Calculated properties

In experiments on GeS2 (I-42d), the volume is 22.88 Å³/atom (diffraction). PET-OMAD-S+D3(BJ) (machine-learned potential) predicts that orthorhombic GeS2 (Ibam, orthorhombic) (remark: doubtful: it relaxed to a cell whose proportions differ from the given one's by over 8%) has a volume of 23.3 Å³/atom.
PBEsol predicts that tetragonal La3Ga2 (I4/mmm, tetragonal) (+3% biaxial strain in the (001) plane) (remark: doubtful) has an elastic strain energy of 5.221 meV atom⁻¹.